Computed values

PtSSe, two-dimensional structure by PBEsol -> lattice parameter along the a axis 3.614 Å, mean nearest-neighbour distance 2.426 Å, thickness t measured between outermost atomic centres 2.519 Å, mean bond length at the S site for 3-fold coordination 2.403 Å
ThCu$_{2}$, (10-11) surface slab, about 10 Å thick, with Al for the outermost Cu by r2SCAN+SOC -> workfunction 3.43 eV
Ge$_{2}$SSe (space group P2$_{1}$/m, no. 11), two-dimensional structure, 1 layer by HSE06@PBE -> theoretical smallest direct gap 1.802 eV; vs measured: bulk Ge2SSe (alloy, Pnma): smallest direct gap = 1.38 eV (polarised absorption and photoreflectance)
InGaAl2O6 (space group Cm) by SevenNet-l3i5 (machine-learned potential) -> bulk elastic modulus 154 GPa